Simulation summary

* Mo$_{2}$ULi$_{2}$O$_{10}$ (P$\bar{1}$): r²SCAN ΔE$_{hull}$ 0.0 meV/atom, E$_{coh}$ 5.73 eV per atom, crystallographic density D$_{x}$ 4.40 g/cm3, E$_{form}$ (SOC) -2.525 eV per atom; vs experiment: formation enthalpy -3456 kJ/mol (powder, 298 K, HF solution calorimetry)
* strontium orthoplumbate (Pbam): r²SCAN high-frequency edge of the phonon DOS 557 cm-1, highest zone-center longitudinal optical phonon frequency 557 cm-1, mean phonon frequency 263 cm-1, Debye characteristic temperature from the first moment of the phonon spectrum 504 K, largest gap in the vibrational density of states (VDOS) 0 cm-1, vibrational energy at 0 K 48.8 meV/atom